We ran PBE on Hg2SbCl (R3m) (on the lattice of Hg2BiCl) and found that its calculated energy band gap is 0.00 eV.
We ran HSE06 on HfZr2TiO8 (hafnium zirconium titanium oxide) (I-4) and found that its calculated energy band gap is 5.05 eV.
We ran GLLB-SC on Be2Cd2HgSe5 (beryllium cadmium mercury selenide) (P3m1) and found that its calculated energy band gap is 0.65 eV.
When GaAlO3 (gallium aluminum oxide) (Cm) (ε_biax = +1.6% in the (001) plane) is calculated with HSE06@PBE, the calculated energy band gap is 4.58 eV. Experimentally, GaAlO3 (alloy, R-3c) has a band gap of 6.45 eV (film, XPS energy-loss onset).